Computed values

As measured, MgO (Fm-3m) has a shear modulus of 129.4 GPa (periclase), a Young's modulus of 310 GPa (ceramic, 298 K), a Poisson's ratio of 0.175, a C11 of 286 GPa (periclase, single crystal, 298 K) and a C12 of 95.1 GPa (rock salt, single crystal, 300 K, Brillouin light scattering with XRD). We ran LAK on magnesium oxide (MgO) and found that its isotropic shear modulus is 137 GPa, its isotropic Young's modulus is 326 GPa, its isotropic Poisson's ratio is 0.184, its elastic constant C11 is 317 GPa, its elastic constant C12 is 99.2 GPa and its elastic constant C13 is 99.2 GPa.

Experiment gives CuCrO2 (R-3m) a C11 of 242 GPa (experimental value quoted from Aktas et al.). When CuCrO2 (space group R-3m) is calculated with r2SCAN+D3, the isotropic shear modulus is 59.4 GPa, the isotropic Young's modulus is 160 GPa, the isotropic Poisson's ratio is 0.348, the elastic constant C11 is 238 GPa, the elastic constant C12 is 84.1 GPa and the elastic constant C13 is 143 GPa.

We ran RPBE on Tb₃Fe₅O₁₂ garnet and found that its isotropic shear modulus is 63.3 GPa, its isotropic Young's modulus is 164 GPa, its isotropic Poisson's ratio is 0.296, its elastic constant C11 is 216 GPa, its elastic constant C12 is 93.2 GPa and its elastic constant C13 is 93.2 GPa.

In the lab, K (Im-3m) shows a shear modulus of 1.3 GPa (bcc), a Young's modulus of 3.6 GPa (bcc), a Poisson's ratio of 0.35 (bcc), a C11 of 3.7 GPa (cubic, single crystal, 295 K) and a C12 of 3.14 GPa (cubic, single crystal, 295 K). We ran BEEF-vdW on K (space group Im-3m) and found that its isotropic shear modulus is 1.13 GPa, its isotropic Young's modulus is 3.09 GPa, its isotropic Poisson's ratio is 0.366, its elastic constant C11 is 4.2 GPa, its elastic constant C12 is 3.7 GPa and its elastic constant C13 is 3.7 GPa.

We ran rVV10 on Cr2GaC (space group P63/mmc) and found that its isotropic shear modulus is 109 GPa, its isotropic Young's modulus is 268 GPa, its isotropic Poisson's ratio is 0.227, its elastic constant C11 is 294 GPa, its elastic constant C12 is 74.5 GPa and its elastic constant C13 is 109 GPa.

Experimentally, ZnF2 (P42/mnm) has a shear modulus of 39.4 GPa, a Poisson's ratio of 0.341 (rutile, 298 K, Hill average of single-crystal constants, ultrasonic pulse), a C11 of 125.5 GPa, a C12 of 91.8 GPa and a C13 of 83 GPa. We ran revPBE on rutile ZnF2 (space group P42/mnm) and found that its isotropic shear modulus is 31.7 GPa, its isotropic Young's modulus is 84.2 GPa, its isotropic Poisson's ratio is 0.329, its elastic constant C11 is 95.5 GPa, its elastic constant C12 is 62.1 GPa and its elastic constant C13 is 71.7 GPa.

When lead fluorobromide (PbBrF) (space group P4/nmm, No. 129) is calculated with HSE06+D3, on the crystal relaxed again in that (remark: relaxed again to a c axis 7% shorter than its ground state's), the isotropic shear modulus is 21.1 GPa, the isotropic Young's modulus is 55.6 GPa, the isotropic Poisson's ratio is 0.316, the elastic constant C11 is 82.7 GPa, the elastic constant C12 is 44.2 GPa and the elastic constant C13 is 40.1 GPa.

When Na2S (Fm-3m) is measured, the C11 is 81.4 GPa (antifluorite) and the C12 is 33.4 GPa (antifluorite). We ran rVV10 on antifluorite sodium sulfide (space group Fm3̄m, No. 225) and found that its isotropic shear modulus is 18.5 GPa, its isotropic Young's modulus is 46.2 GPa, its isotropic Poisson's ratio is 0.246, its elastic constant C11 is 55.9 GPa, its elastic constant C12 is 17.6 GPa and its elastic constant C13 is 17.6 GPa.

Experiment gives LaB6 (Pm-3m) a Young's modulus of 400 GPa, a Poisson's ratio of 0.2, a C11 of 453 GPa and a C12 of 18.2 GPa (single crystal, 300 K, sound velocity). When lanthanum hexaboride (LaB₆) (space group Pm3̄m, No. 221) is calculated with BEEF-vdW, the isotropic shear modulus is 131 GPa, the isotropic Young's modulus is 314 GPa, the isotropic Poisson's ratio is 0.199, the elastic constant C11 is 469 GPa, the elastic constant C12 is 25.9 GPa and the elastic constant C13 is 25.9 GPa.

We ran rev-vdW-DF2 on rock salt terbium nitride and found that its isotropic shear modulus is 127 GPa, its isotropic Young's modulus is 304 GPa, its isotropic Poisson's ratio is 0.199, its elastic constant C11 is 355 GPa, its elastic constant C12 is 75.0 GPa and its elastic constant C13 is 75.0 GPa.

Measurements on Ni31Si12 (P321) find a Young's modulus of 177 GPa (average in polycrystalline thin film). We ran DFT-PBEsol on Ni31Si12 (space group P321) and found that its isotropic shear modulus is 74.9 GPa, its isotropic Young's modulus is 202 GPa, its isotropic Poisson's ratio is 0.351, its elastic constant C11 is 342 GPa, its elastic constant C12 is 184 GPa and its elastic constant C13 is 162 GPa.

In experiments on Cu3SbSe4 (I-42m), the shear modulus is 19 GPa (298 K), the Young's modulus is 53 GPa (298 K) and the Poisson's ratio is 0.3 (polycrystal, 96.6% dense, 295 K, from measured sound velocities). We ran rev-vdW-DF2 on Cu3SbSe4 (space group I-42m) and found that its isotropic shear modulus is 19.1 GPa, its isotropic Young's modulus is 51.9 GPa, its isotropic Poisson's ratio is 0.360, its elastic constant C11 is 78.6 GPa, its elastic constant C12 is 54.0 GPa and its elastic constant C13 is 53.4 GPa.

When YbTe (space group Fm-3m) is calculated with MS2, the isotropic shear modulus is 31.4 GPa, the isotropic Young's modulus is 76.0 GPa, the isotropic Poisson's ratio is 0.211, the elastic constant C11 is 123 GPa, the elastic constant C12 is 4.5 GPa and the elastic constant C13 is 4.5 GPa.

In the lab, ZrO2 (P21/c) shows a shear modulus of 97 GPa (baddeleyite), a Young's modulus of 250 GPa (monoclinic) and a Poisson's ratio of 0.3 (monoclinic, ceramic). When monoclinic ZrO2 (space group P21/c) is calculated with revPBE, the isotropic shear modulus is 81.7 GPa, the isotropic Young's modulus is 212 GPa, the isotropic Poisson's ratio is 0.300, the elastic constant C11 is 303 GPa, the elastic constant C12 is 139 GPa and the elastic constant C13 is 94.9 GPa.

As measured, Bi2Te3 (R-3m) has a shear modulus of 18 GPa (polycrystal, 300 K, resonant ultrasound), a Young's modulus of 32 GPa, a C11 of 68.5 GPa (280 K, ultrasound), a C12 of 21.8 GPa (280 K, ultrasound) and a C13 of 27 GPa (280 K, ultrasound). When rhombohedral Bi2Te3 (space group R-3m) is calculated with optB88-vdW, the isotropic shear modulus is 16.8 GPa, the isotropic Young's modulus is 41.8 GPa, the isotropic Poisson's ratio is 0.244, the elastic constant C11 is 63.1 GPa, the elastic constant C12 is 16.6 GPa and the elastic constant C13 is 17.8 GPa.

Measurements on Ti3SiC2 (P63/mmc) find a shear modulus of 144 GPa (polycrystal, 298 K, resonant ultrasound spectroscopy), a Young's modulus of 338.8 GPa (hexagonal 312 MAX phase, ceramic, 300 K, ultrasonic pulse-echo) and a Poisson's ratio of 0.2 (298 K). We ran HSEsol on Ti3SiC2 (space group P63/mmc) and found that its isotropic shear modulus is 166 GPa, its isotropic Young's modulus is 396 GPa, its isotropic Poisson's ratio is 0.192, its elastic constant C11 is 425 GPa, its elastic constant C12 is 102 GPa and its elastic constant C13 is 115 GPa.